First-principles data

Compound & Symmetry & System & Functional & Remark & Result & observed \\
\hline
CaPdCu & Imma & - & DFT-PBEsol & - & elastic-constant Debye temperature T$_{D}$ 315.8 K & - \\
Cd$_{3}$Dy & I4/mmm & +2.4% [110] uniaxial strain & v2-sregTM & doubtful: the cells may differ in a second way, such as a distortion that only some of them made, so their differences needn't come from the stated change & highest spin magnetic moment among all atomic sites 4.500 μ_B & - \\
Zn2SiO4-V & Imma & -1.2% biaxial strain in the (100) plane & PET-MAD-S 1.6 (machine-learned potential) & - & elastic strain energy 2.730 meV atom⁻¹; average in-plane stress (tensile positive) -3.785 GPa & - \\
WC & F$\bar{4}$3m & - & RPA@r2SCAN & - & ΔH$_{f}$ 0.57 eV/atom & WC (hexagonal, P-6m2): formation enthalpy -9.1 kcal/mol \\
BaHfPb$_{2}$O$_{6}$ & P4mm & - & MACE-MPA-0 (machine-learned potential) & - & volume 15.7 Å³ per atom & - \\
LiAgMoO$_{4}$ & I$\bar{4}$ & - & mBEEF & - & volume 16.0 Å³ per atom & - \\
PbMoO$_{4}$ & I4$_{1}$/amd & same cell size and shape as BaMoO$_{4}$ & DFT-HSE06 & - & calculated minimum direct band gap 4.724 eV & - \\
Cu$_{2}$GeTe$_{3}$ & Fdd2 & - & DFT-r2SCAN & - & calculated VBM–CBM gap 0.00 eV & - \\
coesite (SiO$_{2}$) & - & (100) in-plane biaxial strain of +2%, no out-of-plane cell relaxation & SevenNet-0 (machine-learned potential) & - & elastic strain energy 7.153 meV atom⁻¹; average in-plane stress (tensile positive) 4.942 GPa & - \\
W$_{2}$MoSiC$_{4}$ & P3m1 & P3m1-type order, 10% pairs of dissimilar atoms & DFT-PBEsol & - & ΔH$_{f}$ 0.35 eV/atom & - \\
Co$_{5}$Al$_{6}$ & Immm & +1.6% [100] uniaxial strain & DFT-HSE06 & - & volume 12.1 Å³ per atom & - \\
Pt$_{7}$Ni$_{5}$ & Pmm2 & -1% (010) biaxial strain & DFT-HSE06 & - & DOS near E$_{F}$ (about ±0.4 eV) 0.354 states/eV per atom; spin polarisation near the Fermi level -10.88 %; highest spin magnetic moment among all atomic sites 1.321 μ_B & - \\
Al8P7As & Fmm2 & - & DFT-PBEsol & - & volume 20.8 Å³ per atom & - \\
LuTaO$_{4}$ & I4$_{1}$/a & at 20 gigapascals & DFT-HSE06 & - & calculated minimum direct band gap 6.135 eV & - \\
AgFeSnSe$_{4}$ & Imma & - & PBEsol+DMFT & - & calculated VBM–CBM gap 0.00 eV & - \\
Al & Pm$\bar{3}$n & - & DFT-PBEsol & - & DOS near E$_{F}$ (about ±0.2 eV) 0.395 states/eV per atom & - \\
B2 TiRu & - & -0.75% [111] uniaxial strain & DFT-PBEsol & - & volume 14.1 Å³ per atom & unstrained TiRu (Pm-3m): volume 14.42 Å³/atom (diffraction) \\
CsNaTeSe & P3m1 & - & DFT-r2SCAN & - & volume 40.5 Å³ per atom & - \\
Zr$_{3}$O & P6$_{3}$22 & (11$\bar{2}$0) in-plane biaxial strain of +3%, no out-of-plane cell relaxation & DFT-r2SCAN & - & mean nearest-neighbour (NN) spacing 2.298 angstrom; shortest center-to-vertex distance in the Zr coordination polyhedron 2.289 angstrom; longest Zr bond length in the first coordination shell 2.327 angstrom & - \\
Co$_{5}$Ni$_{7}$ & Cmmm & - & DFT-HSE06 & - & total magnetic moment per atom 1.29 μ_B/atom & - \\
NbRuFeIn & F$\bar{4}$3m & +3% (001) biaxial strain & PBEsol+SOC & - & DOS near E$_{F}$ (about ±0.2 eV) 0.327 states/eV per atom; mean Fermi speed 1.932 10⁵ m/s & - \\
SnMgSSe & - & isolated sheet, in-plane ε$_{xx}$ = ε$_{yy}$ = +1.5% & DFT-r2SCAN & without LO-TO splitting & highest optical phonon frequency at Γ 418 1/cm & - \\
Ca4SnSiO8 & Cmmm & - & DFT-PBEsol & doubtful & hole effective mass m$_{h}$* harmonically averaged over directions 1.338 m₀ & - \\
V$_{2}$AlC & R$\bar{3}$m & - & vdW-DF-cx & - & DOS near E$_{F}$ (about ±0.2 eV) 0.843 states/eV per atom; mean Fermi speed 2.440 10⁵ m/s & - \\